DFT results

[r²SCAN] NbWIr2 in P4/mmm: V/N = 15.3 A^3/atom
[r²SCAN] TmMn6Ge6 in P6/mmm: V/N = 14.4 A^3/atom [experiment: volume = 14.71 Å³/atom (diffraction)]
[r²SCAN] Sr3Ca4Sn3N2 in Cmmm: V/N = 26.3 A^3/atom
[r²SCAN] YSn3 in I4/mmm: V/N = 26.2 A^3/atom